Calculated properties

At the SevenNet-0 (machine-learned potential) level, CaZr4O8 in R-3m shows a mean atomic volume of 15.6 Å³ per atom.
At the GFN1-xTB (tight binding) level, Ga2Al4NAs5 in P3m1, trigonal shows a mean atomic volume of 20.6 Å³ per atom.
According to DFT-r2SCAN, CaCdGeP2 in P6_3mc, hexagonal (-1% axial strain in the [11-20] direction) has a mean atomic volume of 23.2 Å³ per atom.
According to DFT-PBEsol, MgZnTe2 in Cm, monoclinic has a mean atomic volume of 30.5 Å³ per atom.
As measured, MoAl3 (Cm) has a volume of 15.11 Å³/atom (diffraction). At the EAM (force field) level, D022 MoAl3 (remark: doubtful: it relaxed to a cell whose proportions differ from the given one's by over 8%) shows a mean atomic volume of 17.0 Å³ per atom.
According to PET-MAD-S 1.6 (machine-learned potential), SrGa2 in P6/mmm has a mean atomic volume of 25.4 Å³ per atom.
According to DFT-PBEsol, perovskite BaZrS3 (ε_biax = +1% in the (100) plane) has a mean atomic volume of 23.7 Å³ per atom.
As measured, SnO (P4/nmm) has a volume of 17.46 Å³/atom (diffraction). According to DFT-PBE, SnO in Fm-3m has a mean atomic volume of 16.7 Å³ per atom.